Simulation summary

SevenNet-l3i5+D3(BJ) (machine-learned potential) run on tetragonal barium dioxide finished: volume = 17 Å³/atom; vs lab value: volume = 16.33 Å³/atom (diffraction)